With HSE, we obtain for rhombohedral Ba$_3$Bi$_2$O$_8$ (space group R$\bar{3}$m) a calculated band-gap energy of 2.9 eV.
Calculations on monoclinic LaBO$_3$ (space group C2/c) with HSE yield a calculated band-gap energy of 6.6 eV.
Measurements on Sc0.20Al0.80N (wurtzite, P63mc) find a band gap of 5.4 eV (film, optical absorption). With HSE, we obtain for rhombohedral ScAl$_4$N$_5$ (space group R3m) a calculated band-gap energy of 2.6 eV.
Calculations on Hg3Ga2Sn6I14Br2Cl8 (space group P-1) with HSE06+D3 yield a calculated band-gap energy of 2.6 eV.
Calculations on Ca3TeO6 (space group R-3) with HSE yield a calculated band-gap energy of 5.0 eV.
As measured, Sb2O5 (phase not stated) has a band gap of 3.0 eV (anodic passive film on the metal). Calculations on monoclinic Sb$_2$O$_5$ (space group C2/c) with HSE yield a calculated band-gap energy of 2.3 eV.
With r²SCAN, we obtain for monoclinic MnAl$_7$Nb$_8$O$_{31}$F (space group Pm) a calculated band-gap energy of 0.9 eV.
Calculations on rhombohedral YSb$_3$O$_6$ (space group R$\bar{3}$) with HSE yield a calculated band-gap energy of 3.7 eV.
With HSE, we obtain for tetragonal CaY$_2$S$_2$F$_4$ (space group I4/mmm) a calculated band-gap energy of 2.7 eV.
Calculations on tetragonal Cd$_{29}$In$_2$Se$_{24}$S$_8$ (space group P$\bar{4}$2m) with r²SCAN+rVV10 yield a calculated band-gap energy of 1.1 eV.
Calculations on α-eucryptite (LiAlSiO$_4$) (space group R3) with HSE yield a calculated band-gap energy of 7.0 eV.
With HSE, we obtain for tetragonal SnSe$_4$ (space group I$\bar{4}$2d) a calculated band-gap energy of 1.5 eV.
Calculations on triclinic Ca$_3$BeV$_{12}$O$_{32}$ (space group P1) with HSE yield a calculated band-gap energy of 2.4 eV.
With r²SCAN+rVV10, we obtain for CdIn4As4S (space group R3m) a calculated band-gap energy of 0.2 eV.
With r²SCAN, we obtain for Zn2NiO4 (space group P4122) a calculated band-gap energy of 0.9 eV.
Calculations on tetragonal Li$_2$SnBr$_6$ (space group P4$_2$/mnm) with HSE yield a calculated band-gap energy of 2.3 eV.